compound; symmetry; system; lab value; theory; remark; mean atomic volume [A^3/atom]
Ge2N2S; I4/mmm; -; -; AM05; -; 16
Ba2RuCdO6; C2/m; -; -; GGA-PBEsol; -; 14
SnSi3; Imm2; -0.8% uniaxial strain along [001]; -; mBEEF; -; 23
In4AsP3; Pm-3m; under uniaxial strain of -2% in the [110] direction; -; HSE; -; 21
RbAg2CuS2; I4/mmm; -; -; MACE-MPA-0 (machine-learned potential); -; 25
Cs2Rb2BeAs2; R-3m; -; -; r²SCAN; -; 41
MgZrN2; R-3m; +1% biaxial strain in the (0001) plane; -; r²SCAN; -; 12
RbTaOI4; C2; -; -; SevenNet-l3i5+D3(BJ) (machine-learned potential); -; 33
Hg2Cd3S2Te3; Imm2; -; -; r²SCAN; -; 31
Mn3ZnS2Te2; Pm; -; -; MACE-MPA-0 (machine-learned potential); doubtful; 26
Zr2S3Te; P3m1; -; -; r2SCAN+rVV10; -; 25
Rb2PdHg2Cl8; C2/m; -; volume 27.85 Å³/atom (diffraction); PET-MAD-S 1.6 (machine-learned potential); -; 28
BaLaS2F; P4/nmm; ε_biax = +0.5% in the (100) plane; -; r²SCAN; -; 26
BaSrIn2N2; Imma; -; -; HSE; -; 22
HfZrZn2Cu2Al2; P-4m2; -; -; WC; -; 15
BaPbW2O6; Fm-3m; -; -; HSE; -; 13
EuOH; R-3m; -; -; r2SCANh; -; 13
BaAuZn2; R-3m; -; -; PET-OMAD-S (machine-learned potential); -; 24
TaNbMo2; Pm; -; -; OFR2; -; 16
TiTa2; I4/mmm; -; -; N12; -; 17
PdNiO2; R-3m; -0.5% biaxial strain in the (0001) plane; -; HSE; -; 10
SrTiN2; R-3m; -; -; GGA-PBEsol; -; 12
Cd5ZnTeS3Se2; Cm; -; -; GGA-PBEsol; -; 26
Mg2CdZnO4; P-4m2; under uniaxial strain of +0.5% in the [001] direction; -; optPBE-vdW; -; 13
Ti2Ge; P4/nmm; -; -; HSE12s; -; 16
VRu2Zn; P4/mmm; under uniaxial strain of -0.5% in the [110] direction; -; HSE; -; 13
Zr5Co; P4/mmm; -; -; EAM (force field); -; 21
rock-salt cadmium selenide; -; ε_biax = +2% in the (001) plane; unstrained CdSe (P63mc): volume 28.05 Å³/atom (diffraction); PET-OMat-S (machine-learned potential); -; 24
CoPd2Ni; P4/mmm; -; -; HISS; doubtful: it relaxed to a cell whose proportions differ from the given one's by over 8%; 14
Sr3In4O9; R3; -; -; r²SCAN; -; 15
Pd4PtAg4; I4/mmm; +2% uniaxial strain along [001]; -; AM05; -; 15
Al2PSb; R3m; pressure: 3 GPa; -; PET-MAD-S 1.6+D3(BJ) (machine-learned potential); -; 23